Calculated properties

Formula, Space group, Case, Method, Bulk modulus [GPa], lab value
AlYO3, "P3m1, No. 156", -, PET-OMAD-S (machine-learned potential), 81, AlYO3 (Pnma): bulk modulus 192 GPa (isothermal equation of state from diffraction to 8.8 GPa)
Al2PSb, P-4m2, -, PET-OMAD-S (machine-learned potential), 65, -
PtAu, "P4/mmm, No. 123", -, DFT (PBEsol), 228, -
ordered Nb0.25Ta0.75, "P4/mmm, No. 123", -, DFT (PBEsol), 202, -
xenotime-type LuPO4, -, at 12 GPa, PET-OMAD-S (machine-learned potential), 226, LuPO4 (I41/amd) at ambient pressure: bulk modulus 169.3 GPa (Hill average of elastic constants measured by Brillouin scattering)
IrCuAl4, "I422, No. 97", -, DFT (PBEsol), 138, -
GaAlN2, P4/mmm, +2.4% biaxial strain in the (001) plane, DFT (PBEsol), 218, -
CaCd2Sb2, "P-3m1, No. 164", -, PET-OMAD-S (machine-learned potential), 44, -
V, Im-3m, -, PET-OMat-S (machine-learned potential), 166, bulk modulus 158 GPa
beta-Sn, -, at 3 GPa, DFT (PBEsol), 70, Sn (I41/amd) at ambient pressure: bulk modulus 53 GPa
Al3P2Sb, "P3m1, No. 156", -, PET-OMAD-S (machine-learned potential), 69, -
ordered KMg0.5Zn0.5F3, "Fm-3m, No. 225", -, PET-OMAD-S (machine-learned potential), 74, -
LaTe, "P6_3/mmc, No. 194", -, DFT (PBEsol), 59, LaTe (Fm-3m): bulk modulus 60.6 GPa
β-BeO, -, -, PET-OMAD-S (machine-learned potential), 199, BeO (P63mc): bulk modulus 220 GPa
RhRu3, "P-6m2, No. 187", -, DFT (PBEsol), 333, -
ZrWN, P3m1, -, r2SCAN meta-GGA, 245, -
ordered GeS0.5Te0.5, "R3m, No. 160", -0.5% biaxial strain in the (0001) plane, rev-vdW-DF2, 40, -
TaNbSi, "P3m1, No. 156", -, DFT (PBEsol), 171, -
Cu2InScO4, "R-3m, No. 166", -, PET-OMat-S+D3(BJ) (machine-learned potential), 134, -
Ni3Pb, Pm-3m, -, DFT (PBEsol), 169, -
InAl2P2As, "I-4m2, No. 119", -, DFT (PBEsol), 75, -
CaMg2N2, "P-3m1, No. 164", -1.6% biaxial strain in the (0001) plane, DFT (PBEsol), 117, -
YPb3S4, Pm-3m, -, PET-OMAD-S (machine-learned potential), 62, -
zinc-blende HgSe, F-43m, -, DFT (PBEsol), 52, bulk modulus 48.3 GPa